Simulation summary

Task: estimate the PET-OMat-S (machine-learned potential) result for MnPt in Pmma (remark: doubtful: it relaxed to a cell whose proportions differ from the given one's by over 8%).
Answer: average volume per atom 15 Å³ per atom
Experiment gives MnPt (P4/mmm) a volume of 14.66 Å³/atom (diffraction).

Q: What does DFT-r2SCAN give for Ca<sub>5</sub>CrNi<sub>2</sub>O<sub>8</sub> in P4/mmm?
A: The average volume per atom is 12 Å³ per atom.

Task: estimate the EAM (force field) result for Cu<sub>3</sub>Al in P6<sub>3</sub>/mmc.
Answer: average volume per atom 13 Å³ per atom

Task: estimate the PET-MAD-S 1.6 (machine-learned potential) result for YScZnIn in P4/nmm.
Answer: average volume per atom 22 Å³ per atom